Computed values

| compound | symmetry | system | measured | functional | volume [Å³/atom] |
|---|---|---|---|---|---|
| V2CO | R-3m | - | - | PET-OMat-S (machine-learned potential) | 10 |
| VB2 | P63/mmc | at 8 GPa | VB2 (P6/mmm) at ambient pressure: volume 7.93 Å³/atom (295 K, diffraction) | DFT (PBEsol) | 8 |